{"formula": "CsCdClBr2", "sg": "P21/m, #11", "xc": "ωB97X", "theoretical band gap [eV]": 8.9}
{"formula": "hexagonal InGaO3", "case": "3 GPa", "xc": "hybrid DFT (HSE06)", "theoretical band gap [eV]": 3.4, "observed": "InGaO3 (β-Ga2O3 type, C2/m) at ambient pressure: band gap = 3.3 eV (approximate)"}
{"formula": "ordered Zn2AsI0.5Br0.5", "sg": "I-4, #82", "case": "under biaxial strain of +0.8% in the (100) plane", "xc": "DFT (r2SCAN)", "theoretical band gap [eV]": 1.7}
{"formula": "MgPd3Pt2", "sg": "P-3m1, #164", "xc": "DFT (PBEsol)", "theoretical band gap [eV]": 0.0}
{"formula": "RbCaSbCl6", "sg": "P312, #149", "xc": "MS-B86bl", "theoretical band gap [eV]": 3.8}
{"formula": "Sr2Zn3Al", "sg": "P-6m2, #187", "xc": "hybrid DFT (HSE06)", "theoretical band gap [eV]": 0.0}
{"formula": "ordered Ga0.2Al0.8N", "sg": "Imm2, #44", "case": "under uniaxial strain of -0.5% in the [100] direction", "xc": "SCAN", "theoretical band gap [eV]": 3.7}
{"formula": "3C-AlN", "case": "under uniaxial strain of -3% in the [110] direction", "xc": "evGW0@r2SCAN", "theoretical band gap [eV]": 5.0, "observed": "unstrained AlN (zinc blende, F-43m): band gap = 5.34 eV (indirect)"}
{"formula": "CoNi3", "sg": "I4/mmm", "xc": "DFT (r2SCAN)", "theoretical band gap [eV]": 0.0}
{"formula": "Sr3Zn2P4", "sg": "C2/m, #12", "xc": "PBEsol+D3(BJ)", "theoretical band gap [eV]": 0.0}
{"formula": "PtPdAgGa", "sg": "P4mm, #99", "case": "keeping the PtPdAgAl lattice", "xc": "M06-SX", "theoretical band gap [eV]": 0.0}
{"formula": "Pb2HgSn3Se6", "sg": "C2/m", "case": "-2% uniaxial strain along [010]", "xc": "ωB97X", "theoretical band gap [eV]": 4.3}
{"formula": "KAuO2", "sg": "Cmcm, #63", "case": "under biaxial strain of +0.75% in the (001) plane", "xc": "hybrid DFT (HSE06)", "theoretical band gap [eV]": 3.2}
{"formula": "ordered Sn0.5Ge0.5", "sg": "P-6m2, #187", "case": "under uniaxial strain of +1.5% in the [0001] direction", "xc": "DFT-LDA", "theoretical band gap [eV]": 0.0}
{"formula": "WCo3Al2", "sg": "P4/mmm, #123", "case": "under biaxial strain of +0.75% in the (001) plane", "xc": "MS-PBEl", "theoretical band gap [eV]": 0.0}
{"formula": "ordered CsZnAs0.5Sb0.5", "sg": "P-6m2, #187", "xc": "PBE0", "theoretical band gap [eV]": 1.0}
{"formula": "VSn", "sg": "P6/mmm, #191", "xc": "PBEsol+DMFT", "theoretical band gap [eV]": 0.0}
{"formula": "CsH2I", "sg": "Pmmn", "case": "+1.6% biaxial strain in the (001) plane", "xc": "hybrid DFT (HSE06)", "theoretical band gap [eV]": 5.5}
{"formula": "ordered InP0.75Sb0.25", "sg": "Pmm2, #25", "xc": "hybrid DFT (HSE06)", "theoretical band gap [eV]": 0.6}
{"formula": "ScMoSnN", "sg": "P63mc, #186", "xc": "DFT (PBEsol)", "theoretical band gap [eV]": 0.0}
{"formula": "Ba3Ca2SnS6", "sg": "C2, #5", "xc": "hybrid DFT (HSE06)", "theoretical band gap [eV]": 2.6}
{"formula": "Pb3GeO6", "sg": "R-3", "case": "on the lattice of Pb3SnO6", "xc": "DFT (PBEsol)", "theoretical band gap [eV]": 0.3}
{"formula": "LaW2Si2C", "sg": "P4/mmm, #123", "xc": "DFT-LDA", "theoretical band gap [eV]": 0.0}
{"formula": "B12SiC", "sg": "R3m, #160", "xc": "hybrid DFT (HSE06)", "theoretical band gap [eV]": 0.0}
{"formula": "GeSiN2O", "sg": "Cm, #8", "xc": "DFT (PBEsol)", "theoretical band gap [eV]": 3.7}
{"formula": "AgAl5", "sg": "P-1, #2", "xc": "hybrid DFT (HSE06)", "theoretical band gap [eV]": 0.0}
{"formula": "wolframite-type GaTaO4", "xc": "hybrid DFT (HSE06)", "theoretical band gap [eV]": 5.2, "observed": "band gap = 4.61 eV (powder, diffuse reflectance)"}
{"formula": "ordered Cs0.25Rb0.25K0.5Br", "sg": "P2/m, #10", "case": "keeping the CsRbK2Cl4 lattice", "xc": "DFT (r2SCAN)", "theoretical band gap [eV]": 5.2}
{"formula": "TaRuCo", "sg": "P63/mmc, #194", "case": "under uniaxial strain of -3% in the [0001] direction", "xc": "DFT (PBEsol)", "theoretical band gap [eV]": 0.0}
{"formula": "ordered In0.6Al0.4P0.4As0.6", "sg": "R3m, #160", "case": "(0001) in-plane biaxial strain of +1%, no out-of-plane cell relaxation", "xc": "DFT (PBEsol)", "theoretical band gap [eV]": 0.4}
{"formula": "HP3-SiS2", "case": "(001) in-plane biaxial strain of +1.6%, no out-of-plane cell relaxation", "xc": "evGW0@r2SCAN", "theoretical band gap [eV]": 5.0}
{"formula": "CuInSiO4", "sg": "Imma, #74", "xc": "hybrid DFT (HSE06)", "theoretical band gap [eV]": 1.6}